Simulation summary

| Crystal | Space group | Case | Method | Remark | Result | observed |
|---|---|---|---|---|---|---|
| hcp Ge | P63/mmc | - | PBEsol | - | DOS within ~0.2 eV of EF 0.422 states/eV per atom; Fermi-surface average of vF 14.52 10⁵ m/s | - |
| lanthanum tantalate | I-4m2 | (100) surface plane, 10.0 Å slab | PBE | - | EA 3.00 eV | - |
| Mo3SeS5 | Cm | - | MACE-MPA-0+D3(BJ) (machine-learned potential) | without LO-TO splitting | highest Γ-point phonon frequency 470 cm-1 | - |
| BaSrTi2Te6 | P-6m2 | - | PBE | - | mean atomic volume 31.7 A^3/atom | - |
| zincblende cadmium telluride | F-43m | - | LDA | - | theoretical minimum vertical band gap 0.634 eV | band gap 1.45 eV (bulk) |
| hafnium monocarbide | P6_3mc | (10-10) surface plane, 9.8 Å slab | PET-OMAD-S (machine-learned potential) | - | E_surf 2.01 J/m² | HfC (phase not stated): mean surface energy 1.825 J/m² (1773 K, multiphase equilibrium) |
| anti-Th3P4-type La4Sb3 | - | neutral point defect Vac_La, La-rich limit, 28-atom supercell | PET-OMat-S (machine-learned potential) | - | E_form 1.67 eV | - |
| w-boron nitride | P6_3mc | +1.5% biaxial strain in the (0001) plane | HSE06 | - | theoretical largest energy gap near the Fermi level 6.699 eV; theoretical occupied-unoccupied gap 6.699 eV | unstrained BN (hexagonal, P63/mmc): band gap 6.0 eV (direct) |
| ordered PbS0.5Se0.5 | R-3m | - | r²SCAN | - | theoretical minimum vertical band gap 0.550 eV | PbS0.5Se0.5 (alloy, Fm-3m): band gap 0.33 eV (300 K) |
| SnPtS3Se | Pm | freestanding sheet, 1-layer-thick film | GLLB-SC | - | electron effective mass 0.52 m₀ | - |
| CaMgTi4O8 | Amm2 | - | PBEsol | doubtful: it includes the strain energy of another functional's geometry | enthalpy of formation -3.00 eV per atom | - |
| MgZnGe4O10 | Amm2 | - | SevenNet-l3i5 (machine-learned potential) | - | bulk modulus 162 GPa | - |